First-principles data

1. trigonal Sr2GeVO6 in P-3m1: HSE03 net magnetization 0.10 Bohr magnetons per atom
2. monoclinic PdNi in C2/m: DFT-LDA net magnetization 0.50 Bohr magnetons per atom
3. tetragonal PdNi3 in P4/mmm: GGA-PBEsol net magnetization 0.55 Bohr magnetons per atom [lab value: Ni0.75Pd0.25 (alloy, Fm-3m): saturation moment per atom 0.59 μB]
4. Nd2NiO4 in Fmmm, at 5 GPa: GGA-PBEsol net magnetization 0.00 Bohr magnetons per atom
5. KMnF3 in P4/mmm: rSCAN net magnetization 0.00 Bohr magnetons per atom
6. tetragonal Sc3V3Tl2C2 in P-4m2: GGA-PBE net magnetization 0.30 Bohr magnetons per atom
7. tetragonal TiNbS4 in P-4m2: GGA-PBE net magnetization 0.16 Bohr magnetons per atom
8. orthorhombic Fe2VAs3O12 in Cmm2: PBE+U net magnetization 0.11 Bohr magnetons per atom
9. β-Fe2PO5, -1% uniaxial strain along [110]: GGA-PBEsol net magnetization 0.00 Bohr magnetons per atom
10. orthorhombic Hf2NbVO8 in Cmm2: DFT-LDA net magnetization 0.17 Bohr magnetons per atom
11. monoclinic Cs3CrGe2O7 in C2/c: r2SCAN meta-GGA net magnetization 0.00 Bohr magnetons per atom
12. oxygen-deficient perovskite Ca2Mn2O5: PBE+U net magnetization 0.89 Bohr magnetons per atom
13. hexagonal LiMn6In3Sb3 in P-6m2: GGA-PBEsol net magnetization 1.02 Bohr magnetons per atom
14. NaCoO2 in Pmmn: GGA-PBEsol (remark: doubtful) net magnetization 0.18 Bohr magnetons per atom
15. monoclinic Fe5Ni in C2/m: GGA-PBE net magnetization 2.27 Bohr magnetons per atom
16. orthorhombic Fe3CoNi in Fmm2, -3.6% biaxial strain in the (100) plane, other dimensions held: GGA-PBEsol net magnetization 1.84 Bohr magnetons per atom
17. tetragonal Pt3Fe in P4/mmm: GGA-PBE net magnetization 0.00 Bohr magnetons per atom [lab value: Pt3Fe (disordered, Fm-3m): saturation moment per atom 1 μB (disordered by plastic deformation, 24.9 at.% Fe)]
18. orthorhombic VSClBr in Imm2: rSCAN net magnetization 0.25 Bohr magnetons per atom
19. tetragonal ordered Fe2As0.5P0.5 in P4mm, -2.4% biaxial strain in the (001) plane: GGA-PBEsol net magnetization 0.00 Bohr magnetons per atom
20. monoclinic V3Se4 in C2/m: PBE+rVV10L net magnetization 0.28 Bohr magnetons per atom
21. TiVI6 in P-31m, +1% uniaxial strain along [0001], other dimensions held: LDA (VWN) net magnetization 0.32 Bohr magnetons per atom
22. InGaCuO4 in R3m, +2% uniaxial strain along [0001]: PW91 net magnetization 0.14 Bohr magnetons per atom
23. hexagonal Laves phase TaFe2: r2SCAN meta-GGA net magnetization 1.36 Bohr magnetons per atom
24. hexagonal CsMnI3 in P63/mmc: GGA-PBE net magnetization 0.00 Bohr magnetons per atom